Crystal & Space group & Case & Method & Calculated band gap [eV] & lab value \\
\hline
MgCd₂Zn₃O₆ & #157 & - & DFT (PBE) & 0.7 & - \\
(11-20)-oriented ordered Mg₀.₅Zn₀.₅O surface & #160 & slab thickness = 9.8 Å & HSEsol & 3.4 & Mg0.5Zn0.5O (alloy, P63mc): band gap = 4.5 eV (film) \\
(100)-oriented AlSb surface & #119 & slab thickness = 13.7 Å & r2SCAN meta-GGA & 0.0 & bulk AlSb (F-43m): band gap = 1.6 eV \\
stishovite (SiO₂) & - & (001) slab, slab thickness = 5.4 Å & HSE06@PBE & 6.0 & bulk SiO2 (P42/mnm): optical gap = 8.75 eV (single crystal, 290 K, optical absorption threshold) \\
Cs₂O & #166 & - & DFT (PBEsol) & 0.5 & band gap = 2.0 eV (n-type) \\
lonsdaleite (C) & P63/mmc & (0001) surface, 12.5 Å film, hydrogen-capped & HSE06@PBE & 3.0 & C (diamond, Fd-3m): band gap = 5.47 eV (undoped) \\
Sc4In2O9 & Cm & - & DFT (PBE) & 2.8 & - \\
As4P3I3 & Cm & sheet, 1 layer & PBE+D4 & 0.4 & - \\
Rb₄PdPtC₄ & #12 & - & HSE06@PBE & 2.2 & - \\
La₃VO₆ & #189 & - & DFT (PBEsol) & 0.0 & - \\
(001)-oriented Au₂AgSn surface & #63 & slab thickness = 9.8 Å & DFT (PBEsol) & 0.0 & - \\
(11-20)-oriented ordered Ga₀.₁₂₅Al₀.₈₇₅ surface & #166 & slab thickness = 6.9 Å & r2SCAN+D3(BJ)-ATM & 0.0 & - \\